## Mg2BeSeTe2 (space group Imm2, No. 44), +2.4% biaxial strain in the (010) plane
PBEsol+SOC results
computed band gap: 1.66 eV

## KNaPH (space group P3m1)
AM05 results
computed band gap: 1.16 eV

## SrCo2O3 (space group Cmmm)
HSE03 results
computed band gap: 0.00 eV

## Cd4SnSe5 (space group I4/mmm), -0.75% uniaxial strain along [110]
DFT (PBEsol) results
computed band gap: 0.00 eV

## La-Ni compound La2Ni17 (space group R-3m, No. 166)
hybrid DFT (HSE06) results
computed band gap: 0.00 eV

## BS (space group Fmm2, No. 42)
r2SCAN+rVV10 results
computed band gap: 2.23 eV
experimental value: BS (rhombohedral (r-BS), R-3m): optical gap = 3.1 eV (powder, absorption onset at 400 nm, p-type, UV-vis absorption)

## ordered Hf0.5Zr0.5SiO4 (space group Cm, No. 8), on the lattice of HfZrTi2O8
DFT (PBEsol) results
computed band gap: 3.95 eV

## Pd-Au-Sn compound PdAu6Sn (space group I4/mmm, No. 139), on the lattice of PdAu6Ga
DFT (PBEsol) results
computed band gap: 0.00 eV

## AuCu3-type Sn3U
DFT-LDA results
remark: not the ground state
computed band gap: 0.00 eV
experimental value: band gap = 0 eV (a metal, no gap)

## Fe-Ga-Al compound FeGaAl (space group I4mm, No. 107), at 8 GPa
hybrid DFT (HSE06) results
computed band gap: 0.99 eV

## sudovikovite (PtSe2), +2.25% biaxial strain in the (0001) plane
rev-vdW-DF2 results
computed band gap: 0.00 eV
experimental value: PtSe2 (1T, P-3m1): band gap = 0.62 eV (film, bilayer, scanning tunneling spectroscopy)

## C30H12S4 (space group P-1, No. 2)
HSE06+D3(BJ) results
computed band gap: 1.40 eV